Computed values

TaNbMoP3 (Amm2), -1% uniaxial strain along [100] by DFT (PBEsol) -> average volume per atom 15.0 Å3/atom
GeZrSi2O8 (Amm2, orthorhombic), under an applied pressure of 1.5 GPa by PET-MAD-S 1.6 (machine-learned potential) -> average volume per atom 9.9 Å3/atom
TaVC2 (P4/mmm, tetragonal) by r²SCAN+rVV10 -> average volume per atom 10.1 Å3/atom
La2YLuO6 (P3m1), -1% biaxial strain in the (0001) plane by DFT (PBEsol) -> average volume per atom 14.2 Å3/atom
VTaO5 (Pmn2_1, orthorhombic) by DFT (PBE) -> average volume per atom 13.3 Å3/atom; vs experiment: VTaO5 (Pnma): volume 16.19 Å³/atom (diffraction)
NbZrPb2O6 (P4mm, tetragonal) by r2SCAN meta-GGA -> average volume per atom 14.2 Å3/atom
BiLiS2 (P4/mmm, tetragonal) by DFT (PBE) -> average volume per atom 21.9 Å3/atom
wurtzite SiC, (0001) in-plane biaxial strain of +2% by DFT (PBE) -> average volume per atom 10.9 Å3/atom; vs experiment: unstrained SiC (P63mc): volume 10.34 Å³/atom (diffraction)
Bi2In2Ni3 (C2/m, monoclinic) by r2SCAN meta-GGA -> average volume per atom 19.6 Å3/atom
Be3SrO4 (P-62c, hexagonal) by revPBE -> average volume per atom 10.6 Å3/atom; vs experiment: volume 10.21 Å³/atom (diffraction)
θ-TaN by DFT (PBE) -> average volume per atom 10.9 Å3/atom; vs experiment: volume 10.78 Å³/atom (diffraction)
zinc-blende Si0.5Ge0.5 (F-43m, cubic), (110) in-plane biaxial strain of -1.6% by GFN1-xTB (tight binding) -> average volume per atom 22.7 Å3/atom
ordered CdS0.25Se0.5Te0.25 (P3m1, trigonal), (0001) in-plane biaxial strain of -1% by Stillinger-Weber (force field) -> average volume per atom 28.0 Å3/atom
ZnNb2Se6 (P42/mnm) by DFT (PBEsol) -> average volume per atom 23.3 Å3/atom
Al2GaP3 (Cm, monoclinic) by MACE-MPA-0 (machine-learned potential) -> average volume per atom 20.9 Å3/atom
ordered Ba0.5Sr0.5TiO3 (Fm-3m, cubic), (110) in-plane biaxial strain of -1.2% by DFT-LDA -> average volume per atom 11.7 Å3/atom
Ga3ScO6 (R3, rhombohedral) by MACE-MPA-0 (machine-learned potential) -> average volume per atom 10.5 Å3/atom
Rh3OsB8 (Amm2, orthorhombic) by SevenNet-l3i5 (machine-learned potential) -> average volume per atom 9.3 Å3/atom
Mg5CoO6 (P3m1, trigonal) by rigid-ion Morse (force field) -> average volume per atom 12.0 Å3/atom
Ti4CN3 (R-3m, rhombohedral), (0001) in-plane biaxial strain of +3% by CHGNet 0.3.0 (machine-learned potential) -> average volume per atom 10.0 Å3/atom
RuCoSn2 (P21), +0.5% biaxial strain in the (010) plane by SevenNet-0 (machine-learned potential) -> average volume per atom 17.0 Å3/atom
ordered Sn0.25Si0.25Ge0.5 (P31m, trigonal), (0001) in-plane biaxial strain of +3% by PET-OMat-S (machine-learned potential) -> average volume per atom 27.3 Å3/atom
monoclinic Na2CO3 by RPBE -> average volume per atom 12.8 Å3/atom; vs experiment: volume 11.52 Å³/atom (diffraction)
NbMoS4 (P-6m2) by GFN1-xTB (tight binding) -> average volume per atom 17.0 Å3/atom